First-principles data

ZrSnPt2S8 in C2/m by PET-OMat-S (machine-learned potential) -> cell volume per atom 22.3 Å3/atom
Li2PbMgP2O8 in P-3, +1.6% [11-20] uniaxial strain by CHGNet 0.3.0 (machine-learned potential) -> cell volume per atom 11.3 Å3/atom
Nb2CSi in Pmmn, at 8 GPa by DFT (PBE) -> cell volume per atom 13.7 Å3/atom
In2NSb in P3m1 by DFT-LDA -> cell volume per atom 23.4 Å3/atom
TaNb2N3 in P-6m2, -1% [11-20] uniaxial strain by DFT (PBEsol) -> cell volume per atom 10.6 Å3/atom
24R-carborundum in R3m, +3.6% isotropic strain within the (0001) plane by Tersoff (force field) -> cell volume per atom 10.4 Å3/atom [expt.: unstrained SiC (24-layer polytype, R3m): volume 10.37 Å³/atom (diffraction)]
CuZrMoO6 in P42nm by SevenNet-0+D3(BJ) (machine-learned potential) -> cell volume per atom 11.8 Å3/atom
W3Re in Immm, +1.6% [010] uniaxial strain by PET-OMat-S (machine-learned potential) -> cell volume per atom 16.0 Å3/atom
Na2AlBC2 in P-6m2, P = 4 GPa by RPBE -> cell volume per atom 12.5 Å3/atom
NiAu in P-6m2 by DFT (PBE) -> cell volume per atom 14.9 Å3/atom
RuPt in P-6m2, P = 6 GPa by r2SCAN meta-GGA -> cell volume per atom 14.2 Å3/atom
Ni2B (dinickel boride) in I4/mcm, +2% isotropic strain within the (110) plane by DFT (PBE) -> cell volume per atom 9.0 Å3/atom [expt.: unstrained Ni2B (I4/mcm): volume 8.82 Å³/atom (diffraction)]